DFT results

monoclinic KBaBiUO7 [#11] / HSE / total magnetic moment per atom 0.00 μB per atom
tetragonal CuBe2GaS4 [#82] / HSE / atomic volume 16.4 Å3/atom
rhombohedral Zr2Os3Sb2 [#160] / r²SCAN / atomic volume 18.7 Å3/atom
trigonal K6O2Se [#162] / r2SCAN+rVV10 / total magnetic moment per atom 0.00 μB per atom
Na2Ca2N [R-3m] / r²SCAN / modulus of rigidity (G) 9 GPa / E 23 GPa
monoclinic CuAs2 [#14], temperature: 600, bands: hse06, carriers: electrons, doping: 19 / strained cells' stresses (r2SCAN) / longitudinal elastic constant supplied to AMSET 131 GPa
monoclinic Na3Zr4Se7 [#12] / r²SCAN / modulus of rigidity (G) 30 GPa / E 78 GPa
half-Heusler ZrNiGe [#216] / HSE06 with spin-orbit coupling where it matters, over all directions / electron effective mass 0.50 mₑ
orthorhombic Ge3SiO8 [#65] / r2SCAN0 / total magnetic moment per atom 0.00 μB per atom
TiNb5 [P-3m1], (0001) surface / r2SCAN+rVV10 / surface energy per unit area 2.65 J/m²
orthorhombic CaTi2O5 [#63] / HSEsol / atomic volume 11.4 Å3/atom
orthorhombic ScTi3B6 [#38], spin-orbit: if heavy / phonons alone in r2SCAN, at 300 K / electron-phonon resistivity ρe-ph at T = 300 K 18.01 μΩ-cm / electronic mean free path ℓ at T = 300 K from r²SCAN, with any spin–orbit coupling correction included 8.3 nm
Lu2Sc2SiBiTe2 [C2/m] / r²SCAN / atomic volume 26.0 Å3/atom
orthorhombic Mg2NbO2F3 [#31] / r2SCAN0 / calculated minimum direct band gap 3.32 eV / D_calc 4.20 g/cm3 / energy relative to competing phases 53 meV per atom
Pb4Sn2TaAsO13 [Pc], (10-1) surface / r²SCAN / surface energy per unit area 0.78 J/m²
triclinic SmHgW2O8 [#2] / HSE (remark: 4f levels left out) / calculated minimum direct band gap 4.14 eV / calculated fundamental gap including spin–orbit effects 3.81 eV
La4Al4Ge6Si12O13 [Immm], (107) surface / r²SCAN (remark: may be polar) / surface energy per unit area 1.67 J/m²
tetragonal Cd2GeTe4 [#82], temperature: 300 / derived from AMSET without the carriers' screening of phonons (r2SCAN's bands fitted to HSE06's, with spin-orbit coupling), and from the phonons' Boltzmann equation (r2SCAN+rVV10) / maximum n-type thermoelectric figure of merit at 600 K (κL scaled from 300 K) 0.5
orthorhombic Ag2CdTiS4 [#31] / r2SCAN+rVV10 / D_calc 4.56 g/cm3 / energy relative to competing phases 36 meV per atom / cohesive energy of the solid 3.87 eV per atom
monoclinic NaGeTe2 [#13], temperature: 600, bands: hse06, doping: 21 / Boltzmann transport at a constant relaxation time (r2SCAN's bands fitted to HSE06's, with spin-orbit coupling) / thermoelectric power for 10²¹ holes/cm³ at 600 K assuming a constant relaxation time 73 uV/K / inertial (conductivity) effective mass at 10²¹ holes/cm³ and 600 K 1.60 mₑ / hole complexity factor at 600 K and p = 10²¹ cm⁻³ 0.7 / (S²σ)_max for hole doping (CRTA, τ = 10 fs, T = 600 K) 14.2 μW/(cm K²) / peak thermoelectric power factor (PF) for holes along the most favourable axis at 600 K with a constant relaxation time of 10 fs 26.8 μW/(cm K²) / thermoelectric power factor (PF) anisotropy ratio, best/worst axis, with hole doping optimised for the best axis (T = 600 K) 7.7
monoclinic Ga6GeAs4Se5 [#5], wavelength: 580, thickness: 500, diameter: 5, bias: 0, gap: HSE06, bands: semilocal / HSE06, with r2SCAN's spin-orbit correction / calculated photodiode band gap 1.44 eV
monoclinic TlCoPO4 [#4] / r2SCAN+U / K0 43 GPa
Cu2Si2As3P [Pmn21] / r²SCAN / atomic volume 19.5 Å3/atom
MgBeMn2Ga4Mo3O16 [P3m1], (10-12) surface / r²SCAN (remark: may be polar) / surface energy per unit area 1.35 J/m²
trigonal LiMg2N2 [#164] / r²SCAN / E_form -0.48 eV per atom
zircon-type BiVO4 / r2SCAN+D4 / atomic volume 14.2 Å3/atom; vs experimental value: volume = 14.63 Å³/atom (diffraction)
triclinic Sr2RuC18H18Br4Cl2 [#2] / r2SCAN+rVV10 / D_calc 2.79 g/cm3 / energy relative to competing phases 81 meV per atom / cohesive energy of the solid 4.88 eV per atom
HgZnS2 [R3m] / r2SCAN+rVV10 / D_calc 6.15 g/cm3 / energy relative to competing phases 57 meV per atom / cohesive energy of the solid 2.70 eV per atom
monoclinic Cs2AlOHF5 [#12] / r2SCAN+rVV10 / modulus of rigidity (G) 18 GPa / E 46 GPa
HgGa2 [P-3m1] / G0W0@r2SCAN / G0W0 quasiparticle lifetime of electrons 2 eV above the Fermi level 13.1 fs / G0W0 electron inelastic mean free path at 2 eV 17.3 nm / G0W0 electron inelastic mean free path at 5 eV 4.0 nm / quasihole lifetime at 2 eV from one-shot GW 9.7 fs / G0W0 hole inelastic mean free path at 2 eV 12.8 nm
cubic V6FeSi [#200] / r²SCAN / total magnetic moment per atom 0.00 μB per atom
chalcopyrite CuAlSe2 / HSE / calculated minimum direct band gap 2.28 eV / calculated fundamental gap including spin–orbit effects 2.24 eV / D_calc 4.70 g/cm3 / energy relative to competing phases -77 meV per atom; vs experimental value: band gap = 2.6 eV, band gap = 2.7 eV, density = 4.7 g/cm³ (chalcopyrite)